Computed values

Formula, Symmetry, Case, experiment, Functional, Result
Co2Sc3F15, P2/m, -, -, r²SCAN+U, volumetric mass density 2.80 g cm⁻³; energy above the convex hull of competing phases 24 meV/atom
Cs3Fe4(PO4)4, #1, -, -, DFT (r2SCAN), volumetric mass density 3.56 g cm⁻³; cohesive energy Ec 5.10 eV per atom; electronic density of states at the Fermi level N(EF) 0.477 per eV per atom
La2O2(CO3), #44, -, -, DFT (r2SCAN), magnetic moment per atom 0.00 Bohr magnetons per atom
Nb3WB2C3, #160, -, -, DFT (r2SCAN), calculated band-gap energy 0.00 eV
triphylite (LiFePO4), -, -, density = 3.44 g/cm³, r²SCAN+U, volumetric mass density 3.61 g cm⁻³; energy above the convex hull of competing phases -15 meV/atom
Fe2Be2Si, I4/mmm, no spin, -, DFT (r2SCAN), incompressibility 210 GPa
H2Cl2O5, #1, -, -, r²SCAN+D4, E_f -0.24 eV per atom
MnPdHg8, #221, -, -, DFT (r2SCAN), largest atomic magnetic moment 3.92 Bohr magnetons; magnetic polarization J 0.00 T; magnitude of the spin polarization at the Fermi level 0.0 %; E(lowest non-FM order) − E(FM) -74 meV per magnetic atom
K2CuVSe4, #70, -, -, r²SCAN+rVV10, E_f -1.04 eV per atom
Ti2Nb3S2, #139, -, -, DFT (r2SCAN), magnetic moment per atom 0.00 Bohr magnetons per atom
CuS, R-3m, -, "CuS (P63/mmc): cohesive energy = 668 kJ/mol (heats of formation); CuS (covellite, P63/mmc): density = 4.7 g/cm³ (specific gravity)", DFT (r2SCAN), volumetric mass density 4.42 g cm⁻³; cohesive energy Ec 3.59 eV per atom; electronic density of states at the Fermi level N(EF) 0.957 per eV per atom
A-type Eu2O3, -, -, "Eu2O3 (C2/m): shear modulus = 58.4 GPa (polycrystal, sonic resonance), Young's modulus = 147.7 GPa (polycrystal, sonic resonance)", DFT (r2SCAN), shear elastic modulus 54 GPa; tensile modulus 143 GPa
CuGaSnSe4, I-4, -, CuGaSnSe4 (tetragonal): density = 5.42 g/cm³ (calculated from X-ray cell), r²SCAN+rVV10, volumetric mass density 5.49 g cm⁻³; energy above the convex hull of competing phases 12 meV/atom; cohesive energy Ec 3.56 eV per atom
Ag3AsO4, #161, -, -, hybrid DFT (HSE06), magnetic moment per atom 0.00 Bohr magnetons per atom
α-MnAs, P63/mmc, -, "formation enthalpy = -57.3 kJ/mol, or -0.297 eV/atom (kaneite, single crystal, 298.15 K)", DFT (r2SCAN), E_f -0.45 eV per atom
KBa2GdTe4, #139, -, -, r²SCAN+rVV10, magnetic moment per atom 0.00 Bohr magnetons per atom
Sc3Zr5Co4Si8, #6, -, -, DFT (r2SCAN), magnetic moment per atom 0.07 Bohr magnetons per atom
CsMgP, P4/nmm, -, -, r²SCAN+rVV10, volumetric mass density 3.67 g cm⁻³; energy above the convex hull of competing phases -156 meV/atom; cohesive energy Ec 2.86 eV per atom
Ba2LuPaO6, #225, -, -, DFT (r2SCAN), E_f -3.63 eV per atom
LuZnAl, #186, -, -, DFT (r2SCAN), E_f -0.49 eV per atom
Zr2Mn2BeSn, #63, -, -, DFT (r2SCAN), E_f -0.26 eV per atom
Ba2SrHf2SnO9, #164, -, -, DFT (r2SCAN), V/N 14.2 Å3/atom
PbIn6I10, P-31c, -, -, r²SCAN+rVV10, magnetic moment per atom 0.00 Bohr magnetons per atom
Li2BaPbO4, #121, -, -, DFT (r2SCAN), calculated band-gap energy 2.05 eV